Simulation summary

| formula | symmetry | system | observed | functional | remark | result |
|---|---|---|---|---|---|---|
| CaAg2AlSe4 | I222, #23 | - | - | PET-OMat-S (machine-learned potential) | - | shear modulus (Hill average) 14.09 GPa; Young's modulus (Hill average) 38.25 GPa; Poisson's ratio (Hill average) 0.358; longitudinal speed of sound in a polycrystal 3.526 km/s; transverse speed of sound in a polycrystal 1.660 km/s; elastic Debye temperature 192.0 K |
| NiGe2 | Fm-3m, #225 | - | - | PET-OMat-S (machine-learned potential) | - | shear modulus (Hill average) 24.22 GPa; Young's modulus (Hill average) 67.61 GPa; elastic constant C11 156.4 GPa; elastic constant C12 83.61 GPa; elastic constant C44 18.34 GPa; Poisson's ratio (Hill average) 0.396 |
| AgCd2AlTe4 | I-42m, #121 | - | - | r2SCAN meta-GGA | - | shear modulus (Hill average) 15.63 GPa; Young's modulus (Hill average) 41.90 GPa; elastic constant C11 57.16 GPa; elastic constant C12 36.39 GPa; elastic constant C13 37.54 GPa |
| Sr2LiAuP2 | Pmm2, #25 | - | - | GGA-PBEsol | - | shear modulus (Hill average) 35.33 GPa; Young's modulus (Hill average) 87.93 GPa; Poisson's ratio (Hill average) 0.244; longitudinal speed of sound in a polycrystal 4.356 km/s; transverse speed of sound in a polycrystal 2.533 km/s; elastic Debye temperature 297.8 K |
| rocksalt BaS | Fm-3m, #225 | - | - | GGA-PBEsol | - | shear modulus (Hill average) 26.44 GPa; Young's modulus (Hill average) 66.63 GPa; elastic constant C11 105.2 GPa; elastic constant C12 16.80 GPa; elastic constant C44 18.49 GPa |
| CrCu4 | P-1, #2 | - | - | PET-OMat-S (machine-learned potential) | not the ground state | shear modulus (Hill average) 51.98 GPa; Young's modulus (Hill average) 136.3 GPa; highest zone-centre vibration of the computed cell 259.5 cm⁻¹; Poisson's ratio (Hill average) 0.311; longitudinal speed of sound in a polycrystal 4.790 km/s; transverse speed of sound in a polycrystal 2.507 km/s |
| TiTa | Pmmn | - | - | EAM (force field) | - | shear modulus (Hill average) 48.25 GPa; Young's modulus (Hill average) 130.0 GPa; Poisson's ratio (Hill average) 0.347; longitudinal speed of sound in a polycrystal 4.410 km/s; transverse speed of sound in a polycrystal 2.133 km/s; elastic Debye temperature 272.8 K |
| Hf4Mo3 | R-3m, #166 | on the lattice of Nb4Mo3 | - | SevenNet-0 (machine-learned potential) | - | shear modulus (Hill average) 10.36 GPa; Young's modulus (Hill average) 30.56 GPa; elastic constant C11 231.7 GPa; elastic constant C12 216.3 GPa; elastic constant C13 187.4 GPa; elastic constant C33 217.9 GPa |
| CdHgZnSe3 | P3m1 | - | - | DFT-LDA | - | shear modulus (Hill average) 13.64 GPa; Young's modulus (Hill average) 38.30 GPa; elastic constant C11 88.87 GPa; elastic constant C12 57.34 GPa; elastic constant C13 51.78 GPa; elastic constant C33 99.23 GPa |
| Au2AgCu2Sn2 | C2/m | - | - | PET-OMAD-S (machine-learned potential) | - | shear modulus (Hill average) 14.00 GPa; Young's modulus (Hill average) 40.15 GPa; Poisson's ratio (Hill average) 0.434; longitudinal speed of sound in a polycrystal 3.218 km/s; transverse speed of sound in a polycrystal 1.100 km/s; elastic Debye temperature 142.7 K |
| BeHg2Se2Te | P3m1, #156 | - | - | MACE-MPA-0 (machine-learned potential) | - | shear modulus (Hill average) 17.24 GPa; Young's modulus (Hill average) 46.10 GPa; elastic constant C11 69.74 GPa; elastic constant C12 33.00 GPa; elastic constant C13 30.24 GPa; elastic constant C33 101.8 GPa |
| Ti2N2Se | P-3m1, #164 | on the lattice of Ti2N2S | - | MACE-MPA-0 (machine-learned potential) | - | shear modulus (Hill average) 68.84 GPa; Young's modulus (Hill average) 183.8 GPa; elastic constant C11 281.4 GPa; elastic constant C12 164.6 GPa; elastic constant C13 125.2 GPa; elastic constant C33 283.3 GPa |
| Mg6Te5Se | C2/m, #12 | - | - | r2SCAN meta-GGA | - | shear modulus (Hill average) 35.42 GPa; Young's modulus (Hill average) 86.70 GPa; Poisson's ratio (Hill average) 0.224; longitudinal speed of sound in a polycrystal 4.591 km/s; transverse speed of sound in a polycrystal 2.738 km/s |
| pyrochlore Pb2Ta2O7 | Fd-3m, #227 | - | - | GGA-PBEsol | - | shear modulus (Hill average) 88.10 GPa; Young's modulus (Hill average) 224.8 GPa; elastic constant C11 263.1 GPa; elastic constant C12 118.9 GPa; elastic constant C44 100.7 GPa |
| CuSn2 | Fm-3m, #225 | on the lattice of IrSn2 | - | vdW-DF-C09 | - | shear modulus (Hill average) 9.02 GPa; Young's modulus (Hill average) 26.11 GPa; elastic constant C11 125.5 GPa; elastic constant C12 59.82 GPa; elastic constant C44 2.23 GPa; Poisson's ratio (Hill average) 0.447 |
| Mo3Ir2NiSi3 | P3m1, #156 | on the lattice of Mo3Co2NiSi3 | - | PET-OMat-S (machine-learned potential) | - | shear modulus (Hill average) 26.88 GPa; Young's modulus (Hill average) 78.30 GPa; elastic constant C11 306.6 GPa; elastic constant C12 289.6 GPa; elastic constant C13 276.0 GPa; elastic constant C33 420.7 GPa |
| Ti3Cr5 | Cmmm, #65 | - | - | PET-OMat-S (machine-learned potential) | - | shear modulus (Hill average) 31.80 GPa; Young's modulus (Hill average) 86.65 GPa; Poisson's ratio (Hill average) 0.362; longitudinal speed of sound in a polycrystal 4.878 km/s; transverse speed of sound in a polycrystal 2.266 km/s; elastic Debye temperature 318.9 K |
| RbCuF6 | R-3m, #166 | - | - | PET-MAD-S 1.6 (machine-learned potential) | - | shear modulus (Hill average) 6.75 GPa; Young's modulus (Hill average) 18.26 GPa; elastic constant C11 36.03 GPa; elastic constant C12 19.32 GPa; elastic constant C13 8.87 GPa; elastic constant C33 40.63 GPa |
| YCrNi6 | P4/mmm, #123 | - | - | PET-OMat-S (machine-learned potential) | - | shear modulus (Hill average) 66.63 GPa; Young's modulus (Hill average) 173.2 GPa; elastic constant C11 217.9 GPa; elastic constant C12 99.51 GPa; elastic constant C13 115.0 GPa; elastic constant C33 205.7 GPa |
| HgGa2O2Se2 | P1 | - | - | SevenNet-l3i5 (machine-learned potential) | - | shear modulus (Hill average) 15.71 GPa; Young's modulus (Hill average) 42.11 GPa; Poisson's ratio (Hill average) 0.341; longitudinal speed of sound in a polycrystal 3.298 km/s; transverse speed of sound in a polycrystal 1.622 km/s; elastic Debye temperature 196.4 K |
| CO2 | Cmce, #64 | - | CO2 (Pa-3): Poisson's ratio 0.26 (80 K); CO2 (solid, Pa-3): Young's modulus 13.12 GPa (80 K) | r2SCAN+rVV10 | - | shear modulus (Hill average) 5.85 GPa; Young's modulus (Hill average) 15.02 GPa; energy relative to the Pbcn structure -5.55 meV/atom; Poisson's ratio (Hill average) 0.283 |
| Ti3CoBi | P2_1/m, #11 | - | - | PET-OMat-S (machine-learned potential) | - | shear modulus (Hill average) 36.01 GPa; Young's modulus (Hill average) 95.23 GPa; Poisson's ratio (Hill average) 0.322; longitudinal speed of sound in a polycrystal 4.287 km/s; transverse speed of sound in a polycrystal 2.196 km/s; elastic Debye temperature 277.9 K |
| ordered GeSe0.25Te0.75 | Pm, #6 | - | - | PET-MAD-S 1.6 (machine-learned potential) | - | shear modulus (Hill average) 22.47 GPa; Young's modulus (Hill average) 54.15 GPa; Poisson's ratio (Hill average) 0.205; longitudinal speed of sound in a polycrystal 3.235 km/s; transverse speed of sound in a polycrystal 1.970 km/s; elastic Debye temperature 216.1 K |
| ordered Al0.6In0.4P0.4Sb0.6 | Cm, #8 | - | - | PET-OMat-S (machine-learned potential) | - | shear modulus (Hill average) 29.04 GPa; Young's modulus (Hill average) 73.53 GPa; Poisson's ratio (Hill average) 0.266; Vickers hardness (empirical estimate) 4.385 GPa; longitudinal speed of sound in a polycrystal 4.599 km/s; transverse speed of sound in a polycrystal 2.596 km/s |
| GeCO4 | I-4, #82 | - | - | SevenNet-l3i5 (machine-learned potential) | - | shear modulus (Hill average) 37.14 GPa; Young's modulus (Hill average) 91.01 GPa; elastic constant C11 112.6 GPa; elastic constant C12 -1.96 GPa; elastic constant C13 47.24 GPa; elastic constant C33 95.73 GPa |
| KInI3 | R-3 | - | - | SevenNet-l3i5 (machine-learned potential) | - | shear modulus (Hill average) 3.55 GPa; Young's modulus (Hill average) 9.33 GPa; elastic constant C11 12.23 GPa; elastic constant C12 5.69 GPa; elastic constant C13 6.86 GPa; elastic constant C33 11.96 GPa |
| Fe5B2Pb | I4/mcm, #140 | - | - | SevenNet-l3i5 (machine-learned potential) | - | shear modulus (Hill average) 30.53 GPa; Young's modulus (Hill average) 82.17 GPa; elastic constant C11 135.7 GPa; elastic constant C12 48.65 GPa; elastic constant C13 78.43 GPa; elastic constant C33 118.0 GPa |
| C40 NbSi2 | P6_422, #181 | - | shear modulus 153.2 GPa (single crystal, resonant ultrasound spectroscopy), Young's modulus 362.8 GPa (single crystal, resonant ultrasound spectroscopy), C11 380.2 GPa (single crystal, resonant ultrasound spectroscopy), C12 75.9 GPa (single crystal, resonant ultrasound spectroscopy), C13 88.3 GPa (single crystal, resonant ultrasound spectroscopy), C33 468 GPa (single crystal, resonant ultrasound spectroscopy) | PET-OMat-S (machine-learned potential) | - | shear modulus (Hill average) 122.8 GPa; Young's modulus (Hill average) 297.3 GPa; elastic constant C11 321.4 GPa; elastic constant C12 72.83 GPa; elastic constant C13 93.18 GPa; elastic constant C33 387.9 GPa |
| ordered Ca3Sn0.5Si0.5O | P4/mmm, #123 | - | - | SG4 | - | shear modulus (Hill average) 51.08 GPa; Young's modulus (Hill average) 120.0 GPa; elastic constant C11 131.6 GPa; elastic constant C12 23.43 GPa; elastic constant C13 29.39 GPa; elastic constant C33 126.1 GPa |
| Hf4Fe3Rh | P4/mmm, #123 | - | - | MACE-MPA-0 (machine-learned potential) | - | shear modulus (Hill average) 67.64 GPa; Young's modulus (Hill average) 175.8 GPa; elastic constant C11 242.5 GPa; elastic constant C12 90.10 GPa; elastic constant C13 105.1 GPa; elastic constant C33 232.1 GPa |
| ordered Ga0.8Al0.2P0.6Sb0.4 | Imm2, #44 | - | - | PET-MAD-S 1.6 (machine-learned potential) | - | shear modulus (Hill average) 39.87 GPa; Young's modulus (Hill average) 99.49 GPa; Poisson's ratio (Hill average) 0.248; Vickers hardness (empirical estimate) 6.020 GPa; longitudinal speed of sound in a polycrystal 5.119 km/s; transverse speed of sound in a polycrystal 2.964 km/s |
| ScAuLiAl | F-43m, #216 | - | - | BEEF-vdW | - | shear modulus (Hill average) 53.35 GPa; Young's modulus (Hill average) 133.0 GPa; elastic constant C11 125.0 GPa; elastic constant C12 68.68 GPa; elastic constant C44 81.72 GPa |